{"formula": "GeSnO₄(010)", "sg": "No. 65", "case": "13.3-Å-thick slab", "xc": "HSE06@PBE", "ionization energy [eV]": 8.82}
{"formula": "silver(I) nitrite", "sg": "No. 44", "case": "ultrathin sheet, 3 monolayers", "xc": "LDA", "ionization energy [eV]": 6.53}
{"formula": "HfSiO4", "sg": "Cmmm", "case": "(010) surface, 12.9 Å film", "xc": "PBE", "ionization energy [eV]": 7.18}
{"formula": "Ge₂STe(010)", "sg": "No. 8", "case": "8.0-Å-thick slab", "xc": "TPSS", "ionization energy [eV]": 4.82}
{"formula": "orthorhombic MgSiN2", "sg": "Pna21", "case": "(010) surface, 6.5 Å film", "xc": "optB88-vdW", "ionization energy [eV]": 5.50}
{"formula": "1T-hafnium(IV) sulfide", "sg": "No. 164", "case": "ultrathin sheet, 2 monolayers", "xc": "HSE06@PBE", "ionization energy [eV]": 6.87}
{"formula": "MgCdZnO₃(112̄0)", "sg": "No. 156", "case": "6.7-Å-thick slab", "xc": "PBE", "ionization energy [eV]": 5.56}
{"formula": "In₂AlSbAs₂(112̄0)", "sg": "No. 156", "case": "6.6-Å-thick slab", "xc": "HSE06", "ionization energy [eV]": 5.41}
{"formula": "Ga2AlSbAs2", "sg": "Imm2", "case": "(100) surface, 8.3 Å film", "xc": "LAK", "ionization energy [eV]": 5.01}
{"formula": "InGa₂Sb₃(100)", "sg": "No. 44", "case": "6.6-Å-thick slab", "xc": "PBE", "ionization energy [eV]": 4.42}
{"formula": "stishovite (silicon(IV) oxide)", "sg": "No. 136", "case": "(110) face, 15.0-Å-thick slab", "xc": "r²SCAN", "ionization energy [eV]": 8.24, "measured": "SiO2 (amorphous): ionisation energy = 9.4 eV"}
{"formula": "lithium calcium germanate(100)", "sg": "No. 121", "case": "7.7-Å-thick slab", "xc": "PBEsol", "ionization energy [eV]": 7.06}
{"formula": "hafnium chloronitride", "case": "Zr_Hf in a sheet, 1 out of 8", "xc": "LDA", "ionization energy [eV]": 6.96}
{"formula": "r-boron nitride", "case": "ultrathin sheet, 3 monolayers", "xc": "HSE06@PBE", "remark": "doubtful", "ionization energy [eV]": 6.41}
{"formula": "MgZnO₂(101̄0)", "sg": "No. 166", "case": "5.2-Å-thick slab", "xc": "rSCAN", "ionization energy [eV]": 4.09}
{"formula": "hexagonal zinc monoselenide(101̄0)", "case": "10.4-Å-thick slab", "xc": "HSE06@PBE", "ionization energy [eV]": 6.31, "measured": "ZnSe (F-43m): ionisation energy = 6.76 eV"}
{"formula": "alpha-SnSe", "sg": "Pnma", "case": "sheet, 3 layers", "xc": "rev-vdW-DF2", "ionization energy [eV]": 4.55, "measured": "SnSe (orthorhombic (GeS-type, Pnma)): ionisation energy = 4.92 eV ((100) face, XPS secondary cut-off)"}
{"formula": "HfZrSe₄", "sg": "No. 11", "case": "ultrathin sheet, 2 monolayers", "xc": "LDA", "ionization energy [eV]": 5.64}
{"formula": "CaWO4", "sg": "I41/a", "case": "(001) surface, 8.6 Å film", "xc": "PBE", "ionization energy [eV]": 7.63}
{"formula": "wurtzite gallium mononitride(101̄0)", "case": "11.0-Å-thick slab", "xc": "PBEsol+D3(BJ)", "ionization energy [eV]": 5.77, "measured": "GaN (P63mc): ionisation energy = 7.5 eV (p-type; sum of electron affinity and band gap)"}
{"formula": "PdSeS(010)", "sg": "No. 29", "case": "11.4-Å-thick slab", "xc": "r²SCAN", "ionization energy [eV]": 4.56}
{"formula": "cubic diamond (carbon)", "case": "(111) face, 6.2 Å slab, dangling bonds saturated with H", "xc": "PBEsol+D3", "ionization energy [eV]": 3.72}
{"formula": "germanium(II) selenide", "case": "ultrathin sheet", "xc": "HSE06", "ionization energy [eV]": 4.87}
{"formula": "HfO2", "sg": "Pca21", "case": "(010) surface, 10.1 Å film", "xc": "PBE", "ionization energy [eV]": 7.04}
{"formula": "hafnium zirconate(010)", "sg": "No. 7", "case": "10.1-Å-thick slab", "xc": "PBEsol", "ionization energy [eV]": 6.89}
{"formula": "InAlN₂(112̄0)", "sg": "No. 156", "case": "6.6-Å-thick slab", "xc": "PBEsol", "ionization energy [eV]": 5.48}
{"formula": "indium monoiodide(100)", "sg": "No. 63", "case": "9.5-Å-thick slab", "xc": "LDA", "ionization energy [eV]": 5.55}
{"formula": "sodium bismuth disulfide(010)", "sg": "No. 43", "case": "8.7-Å-thick slab", "xc": "PBEsol", "ionization energy [eV]": 4.82}
{"formula": "BiSbSeTe2", "sg": "R3m", "case": "sheet, 1 layer", "xc": "r²SCAN+D4", "remark": "doubtful", "ionization energy [eV]": 5.23}
{"formula": "PbSnSTe(112̄0)", "sg": "No. 160", "case": "4.3-Å-thick slab", "xc": "PBEsol", "ionization energy [eV]": 4.69}
{"formula": "MgBe₃O₄(010)", "sg": "No. 8", "case": "4.3-Å-thick slab", "xc": "PBE0@PBE", "ionization energy [eV]": 7.53}
{"formula": "zinc-blende mercury(II) selenide(110)", "case": "6.6-Å-thick slab", "xc": "PBEsol", "ionization energy [eV]": 5.27, "measured": "HgSe (F-43m): ionisation energy = 5.8 eV (photoelectric threshold)"}